Computed values

## Nb2Se5 in Pmm2
MACE-MPA-0 (machine-learned potential) results
remark: without LO-TO splitting
top optical phonon: 215 cm-1

## InAlSe$_{3}$ (indium aluminum selenide) in No. 8
SevenNet-l3i5+D3(BJ) (machine-learned potential) results
remark: without LO-TO splitting
top optical phonon: 366 cm-1

## InAlO$_{3}$ (indium aluminum oxide) in No. 160, +1.6% [0001] uniaxial strain, lateral dimensions fixed
GGA-PBE results
remark: without LO-TO splitting
top optical phonon: 607 cm-1

## sulvanite copper niobium sulfide, +1% strain applied along the [001] axis
r²SCAN results
remark: without LO-TO splitting
top optical phonon: 433 cm-1
measured: unstrained Cu3NbS4 (P-43m): highest zone-centre phonon = 440 cm⁻¹ (infrared reflectivity)

## K2CO3 in P63/mmc, -3% uniaxial strain along [0001]
GGA-PBE results
remark: without LO-TO splitting
top optical phonon: 1375 cm-1

## ordered Cd$_{0.25}$Hg$_{0.75}$Se in No. 215
r²SCAN results
remark: without LO-TO splitting
top optical phonon: 174 cm-1

## ScBN$_{2}$ in No. 187
rev-vdW-DF2 results
remark: without LO-TO splitting
top optical phonon: 950 cm-1

## CsCl-type rhodium aluminide
LDA results
remark: without LO-TO splitting
top optical phonon: 292 cm-1

## lead zirconate in No. 221, under 5 GPa
GGA-PBEsol results
remark: without LO-TO splitting
top optical phonon: 583 cm-1

## sodium magnesium fluoride in No. 62
GGA-PBEsol results
remark: without LO-TO splitting
top optical phonon: 485 cm-1

## Au$_{2}$SiP$_{2}$ in No. 63
MACE-MPA-0 (machine-learned potential) results
remark: without LO-TO splitting
top optical phonon: 485 cm-1

## InBP2 in P3m1
GGA-PBEsol results
remark: without LO-TO splitting
top optical phonon: 700 cm-1

## PbZnSSe in P3m1
GGA-PBEsol results
remark: without LO-TO splitting
top optical phonon: 301 cm-1

## Zn4SnSiO8 in P2/m
MACE-MPA-0 (machine-learned potential) results
remark: without LO-TO splitting
top optical phonon: 747 cm-1

## hexagonal close-packed aluminum, (0001) biaxial strain, ε$_{∥}$ = +1%, ε$_{⊥}$ = 0
rVV10 results
remark: without LO-TO splitting
top optical phonon: 303 cm-1

## Pb$_{2}$FeH$_{6}$ (lead iron hydride) in No. 225
GGA-PBE results
remark: without LO-TO splitting
top optical phonon: 1605 cm-1

## hafnium monosilicide in No. 65
LDA results
remark: without LO-TO splitting
top optical phonon: 321 cm-1

## Ba$_{2}$Ti$_{2}$Se$_{3}$Te$_{3}$ in No. 187
MACE-MPA-0 (machine-learned potential) results
remark: without LO-TO splitting
top optical phonon: 259 cm-1

## Sc$_{3}$MoN (scandium molybdenum nitride) in No. 221
GGA-PBEsol results
remark: without LO-TO splitting
top optical phonon: 458 cm-1

## hexagonal barium zirconium selenide in No. 194, under 2 GPa
GGA-PBE results
remark: without LO-TO splitting
top optical phonon: 292 cm-1

## ScGaO$_{3}$ (scandium gallium oxide) in No. 155, cell parameters taken from InGaO$_{3}$
SevenNet-l3i5 (machine-learned potential) results
remark: without LO-TO splitting
top optical phonon: 579 cm-1

## NaCl-type sodium bromide
GGA-PBEsol results
remark: without LO-TO splitting
top optical phonon: 137 cm-1
measured: NaBr (Fm-3m): highest zone-centre phonon = 135 cm⁻¹ (film, far-infrared transmission)

## Cd$_{6}$S$_{3}$Se$_{2}$Te in No. 156
MACE-MPA-0 (machine-learned potential) results
remark: without LO-TO splitting
top optical phonon: 262 cm-1

## Th$_{2}$BiN$_{2}$ (thorium bismuth nitride) in No. 139, under 2 GPa
PET-OMat-S (machine-learned potential) results
remark: without LO-TO splitting
top optical phonon: 548 cm-1

## PbI2, sheet, +2% biaxial strain in its plane
GGA-PBEsol results
remark: without LO-TO splitting
top optical phonon: 118 cm-1

## BaCaZr$_{2}$O$_{6}$ (barium calcium zirconium oxide) in No. 38
MACE-MPA-0 (machine-learned potential) results
remark: without LO-TO splitting
top optical phonon: 757 cm-1

## MgZnO2 in P3m1, -1% biaxial strain in the (0001) plane
PET-OMat-S (machine-learned potential) results
remark: without LO-TO splitting
top optical phonon: 525 cm-1

## Sr$_{2}$ZrNbO$_{6}$ (strontium zirconium niobium oxide) in No. 123
GGA-PBEsol results
remark: without LO-TO splitting
top optical phonon: 722 cm-1

## ordered Ga$_{0.5}$Al$_{0.5}$N in No. 156
GGA-PBEsol results
remark: without LO-TO splitting
top optical phonon: 700 cm-1

## MoSeTe in P-6m2
optB88-vdW results
remark: without LO-TO splitting
top optical phonon: 321 cm-1

## BYNO in No. 225, cell parameters taken from Ba$_{2}$ScNbO$_{6}$
PET-OMat-S (machine-learned potential) results
remark: without LO-TO splitting
top optical phonon: 861 cm-1
measured: unstrained Ba2YNbO6 (Fm-3m): highest zone-centre phonon = 806 cm⁻¹ (powder, Raman)

## Zn$_{2}$Bi intermetallic in No. 141
PET-MAD-S 1.6 (machine-learned potential) results
remark: without LO-TO splitting
top optical phonon: 178 cm-1